cubic CeNa<sub>3</sub>F<sub>8</sub> (Pm-3m) by r2SCAN meta-GGA → magnetic moment on the cerium atom -0.04 μB, magnetic moment on the fluorine atom 0.13 μB
monoclinic PuPa<sub>2</sub>Ba<sub>3</sub>As<sub>6</sub> (C2/m) by r²SCAN+rVV10 → magnetic moment on the protactinium atom 0.18 μB, magnetic moment on the plutonium atom 4.88 μB
orthorhombic NiCo (Pmma) by r2SCAN meta-GGA → magnetic moment on the cobalt atom 2.04 μB, magnetic moment on the nickel atom 0.80 μB [experiment: NiCo (alloy, Fm-3m): ordered moment = 1.8 μB (for Co, neutron diffuse scattering); NiCo (Fm-3m): ordered moment = 0.6 μB (for Ni, neutron diffraction)]
orthorhombic RhSr<sub>5</sub> (Pnma) by r2SCAN meta-GGA → magnetic moment on the rhodium atom 0.03 μB
monoclinic HfU<sub>2</sub>Tl<sub>2</sub>Se<sub>6</sub> (C2/m) by r²SCAN+rVV10 → magnetic moment on the uranium atom 2.56 μB, magnetic moment on the hafnium atom 0.12 μB
orthorhombic AlPt<sub>4</sub>Ni (Cmmm) by r2SCAN meta-GGA → magnetic moment on the nickel atom 0.92 μB
monoclinic CeBa<sub>2</sub>NaSe<sub>4</sub> (P2/m) by r²SCAN+rVV10 → magnetic moment on the cerium atom 1.02 μB
triclinic C<sub>24</sub>H<sub>20</sub>CuN<sub>14</sub>O<sub>6</sub> (P-1) by r²SCAN+rVV10 → magnetic moment on the copper atom 0.66 μB
tetragonal AlRh<sub>4</sub>Fe<sub>2</sub>Mg (P4/mmm) by r2SCAN meta-GGA → magnetic moment on the magnesium atom -0.04 μB, magnetic moment on the rhodium atom 0.65 μB, magnetic moment on the aluminum atom -0.04 μB
LiMnCrF6 (P-31c) by r²SCAN+U → magnetic moment on the manganese atom 4.27 μB, magnetic moment on the chromium atom 2.42 μB, magnetic moment on the fluorine atom 0.04 μB
tetragonal Ni<sub>5</sub>Co<sub>4</sub> (I4/m) by r2SCAN meta-GGA → magnetic moment on the cobalt atom 2.01 μB
rhombohedral RbIrP<sub>2</sub>O<sub>8</sub> (R-3) by r2SCAN meta-GGA → magnetic moment on the iridium atom 0.76 μB
tetragonal Rh<sub>4</sub>CoTi<sub>5</sub> (P4/mmm) by r2SCAN meta-GGA → magnetic moment on the cobalt atom 1.50 μB
triclinic Fe<sub>5</sub>P<sub>6</sub>TeO<sub>24</sub> (P1) by r²SCAN+U → magnetic moment on the tellurium atom 0.11 μB
cubic Cr<sub>4</sub>MgAgSe<sub>8</sub> (F-43m) by r2SCAN meta-GGA → magnetic moment on the silver atom -0.08 μB, magnetic moment on the chromium atom 2.93 μB
hexagonal PdCeAs (P6<sub>3</sub>/mmc) by r2SCAN meta-GGA → magnetic moment on the cerium atom 1.01 μB, magnetic moment on the palladium atom -0.03 μB
RbTc(PO4)2 (C2/m) by r2SCAN meta-GGA → magnetic moment on the technetium atom 1.19 μB
rhombohedral Ag<sub>6</sub>TlF<sub>12</sub> (R-3) by r2SCAN meta-GGA → magnetic moment on the silver atom 0.32 μB
tetragonal BiGa<sub>2</sub>La<sub>5</sub> (I4/mcm) by r2SCAN meta-GGA → magnetic moment on the gallium atom -0.04 μB
hexagonal Zn<sub>2</sub>Ni<sub>6</sub>Fe (P-62m) by r2SCAN meta-GGA → magnetic moment on the iron atom 3.01 μB
tetragonal Mo<sub>2</sub>NpO<sub>6</sub> (P4<sub>2</sub>/mnm) by r²SCAN+U → magnetic moment on the neptunium atom 2.30 μB, magnetic moment on the molybdenum atom 1.41 μB
cubic NpLiF<sub>6</sub> (Fm-3m) by r2SCAN meta-GGA → magnetic moment on the neptunium atom 1.77 μB
Fe3B2 (P4/mbm) by r2SCAN meta-GGA → magnetic moment on the boron atom -0.07 μB
tetragonal ZnAgBa<sub>4</sub> (P4/mmm) by r²SCAN+rVV10 → magnetic moment on the silver atom 0.05 μB, magnetic moment on the zinc atom 0.07 μB